Ga₃Mg₃LiTe₈ (Pc) was studied in r2SCAN, where its density equals 4.48 g/cm3, its energy above the convex hull of competing phases equals 12 meV/atom and its cohesive energy of the solid equals 2.97 eV/atom.
Within G₀W₀@r2SCAN, zirconium tungstate (P2₁3) is found to have a calculated Eg^QP (G₀W₀) of 6.01 eV. As measured, it has a band gap of 4.0 eV (powder).
Within r2SCAN, HfY₂N₃ (Fddd) is found to have a formation energy from the elements of -1.98 eV/atom.
Within r2SCAN+rVV10, ThSe2 (Pnma) is found to have a mean atomic volume of 25.4 Å3/atom. In experiments on it, the volume is 25.41 Å³/atom (diffraction).